Simulation summary

| Crystal | Space group | Method | Remark | ΔH$_{f}$ [eV/atom] | experimental value |
|---|---|---|---|---|---|
| ordered CsBr$_{0.5}$I$_{0.5}$ | P4/mmm, #123 | DFT (PBE) | - | -1.73 | - |
| MgS$_{2}$SeZn$_{2}$ | P3m1, #156 | DFT (PBE) | - | -0.95 | - |
| barium metasilicate | Amm2, #38 | RPBE | - | -2.54 | BaSiO3 (amorphous): formation enthalpy -376 kcal/mol (298 K, glassy) |
| ordered SbTe$_{0.5}$Se$_{0.5}$ | P3m1, #156 | r²SCAN+D4 | doubtful: it includes the strain energy of another functional's geometry | -0.15 | - |
| O$_{6}$Pb$_{2}$SnZr | P4/mmm, #123 | DFT (PBEsol) | - | -2.01 | - |
| AgCo$_{3}$ | Pmmm, #47 | PET-OMat-S (machine-learned potential) | - | 0.26 | - |
| AlO$_{6}$Y$_{3}$ | R3, #146 | DFT (PBEsol) | - | -3.45 | - |
| beta-trisilicon tetranitride | - | DFT (PBE) | doubtful: it includes the strain energy of another functional's geometry | -1.15 | formation enthalpy -828 kJ/mol (powder, 298.15 K, fluorine combustion calorimetry) |
| ordered Hg$_{0.5}$Zn$_{0.5}$S | P3m1, #156 | PET-OMat-S (machine-learned potential) | - | -0.43 | - |
| O$_{6}$PbSr$_{2}$Zr | P4/mmm, #123 | DFT-LDA | doubtful: it includes the strain energy of another functional's geometry | -2.78 | - |
| orthorhombic molybdenum hemicarbide | - | PET-OMat-S (machine-learned potential) | - | -0.18 | formation enthalpy -52.3 kJ/mol (orthorhombic, 298 K) |
| CuRu | P$\bar{6}$m2, #187 | DFT (PBEsol) | - | 0.34 | - |
| AlGa$_{2}$InO$_{6}$ | Cm, #8 | r2SCAN meta-GGA | doubtful: it includes the strain energy of another functional's geometry | -2.32 | - |
| CdGeH$_{2}$O$_{4}$ | Pm, #6 | SevenNet-l3i5 (machine-learned potential) | - | -1.23 | - |
| AuCl$_{6}$K$_{2}$Sc | Fm$\bar{3}$m, #225 | LAK | doubtful: it includes the strain energy of another functional's geometry | -1.94 | - |
| KMnI3 | P63/mmc | SevenNet-l3i5 (machine-learned potential) | - | -0.96 | - |